LaNbO4 (space group I41/a) by HSE06 => calculated smallest valence-to-conduction band gap at the same k-point 5.940 eV [observed: LaNbO4 (monoclinic fergusonite, C2/c): band gap = 4.35 eV (powder, UV-vis diffuse reflectance)]
SnPbSi2Se6 (space group P312) by HISS => calculated smallest valence-to-conduction band gap at the same k-point 1.474 eV
GaTaO4 (space group Cmmm), uniaxial strain ∥ [100]: +1% by HSE06 => calculated smallest valence-to-conduction band gap at the same k-point 3.520 eV
In3GaP3As (space group Amm2), +1% equibiaxial strain in (001) by GLLB-SC => calculated smallest valence-to-conduction band gap at the same k-point 0.964 eV
In2GaAlN4 (space group P3m1) by M06-SX => calculated smallest valence-to-conduction band gap at the same k-point 1.815 eV
Cs2AgI (space group P4/mmm) by evGW0@r2SCAN => calculated smallest valence-to-conduction band gap at the same k-point 3.185 eV
RbAgSi2 (space group P4/mmm) by HSE06 => calculated smallest valence-to-conduction band gap at the same k-point 1.315 eV
InGa3As4 (space group Pmm2), +1% equibiaxial strain in (010), other strain components zero by HSE06 => calculated smallest valence-to-conduction band gap at the same k-point 0.752 eV, E(ε) − E(0) 2.461 meV/atom, average in-plane stress (σxx + σyy)/2 (tensile > 0) 1.590 GPa [observed: In0.25Ga0.75As (alloy, F-43m): band gap = 1.18 eV (film, strained on GaAs, optical measurement)]
CdZn7Se2Te6 (space group Pmm2), -0.8% equibiaxial strain in (010) by optB88-vdW => calculated smallest valence-to-conduction band gap at the same k-point 0.971 eV
orthorhombic tridymite (SiO2) (space group C2221), +1% equibiaxial strain in (001), other strain components zero by PBEsol => calculated smallest valence-to-conduction band gap at the same k-point 5.587 eV [observed: unstrained SiO2 (P42/mnm): optical gap = 8.75 eV (single crystal, 290 K, optical absorption threshold)]
Cd4ZnS2Te3 (space group R3m) by PBE0 => calculated smallest valence-to-conduction band gap at the same k-point 1.606 eV
ZnAg2SiTe4 (space group I-42m) by r2SCAN => calculated smallest valence-to-conduction band gap at the same k-point 0.483 eV